{"formula": "InAl6P2Sb5", "sg": "R3m", "xc": "LDA", "mean atomic volume [Å^3/atom]": 26.5}
{"formula": "HfO2", "sg": "#205", "xc": "PBE", "remark": "doubtful", "mean atomic volume [Å^3/atom]": 11.7, "expt.": "HfO2 (P21/c): volume 11.53 Å³/atom (diffraction)"}
{"formula": "Cl3Cs2I3Si", "sg": "#160", "xc": "HSE06@PBE", "calculated direct band gap [eV]": 1.929}
{"formula": "Sn2CGe", "sg": "R3m", "xc": "r²SCAN", "mean atomic volume [Å^3/atom]": 22.1}
{"formula": "GaB5N4P2", "sg": "Cm", "xc": "rev-vdW-DF2", "formation energy per atom [eV per atom]": -0.36}
{"formula": "HfS4Sn", "sg": "#164", "xc": "optB88-vdW", "me* [m0]": 0.47}
{"formula": "hcp Ni", "sg": "#194", "case": "-2.4% biaxial strain in the (11-20) plane, other dimensions held", "xc": "ADP (force field)", "lowest zone-centre optic mode frequency (negative when imaginary) [cm^-1]": 142.5}
{"formula": "cubic BaO3Ti", "sg": "#221", "xc": "PBEsol0", "calculated direct band gap [eV]": 3.889, "expt.": "band gap 3.41 eV (thermal gap from high-temperature equilibrium conductivity (above 600 C), conductivity minimum vs PO2)"}
{"formula": "Cs2HgSe", "sg": "#225", "xc": "PET-OMAD-S+D3(BJ) (machine-learned potential)", "bulk modulus B [GPa]": 21}
{"formula": "BiCl4La3O4", "sg": "#107", "xc": "MACE-MPA-0 (machine-learned potential)", "lowest zone-centre optic mode frequency (negative when imaginary) [cm^-1]": 76.28}
{"formula": "CrW2CN2", "sg": "Amm2", "xc": "PBE", "density of states within about 0.2 eV of the Fermi energy [states/eV per atom]": 0.447}
{"formula": "Co2NiPtSi4", "sg": "#6", "xc": "PBEsol", "formation energy per atom [eV per atom]": -0.65}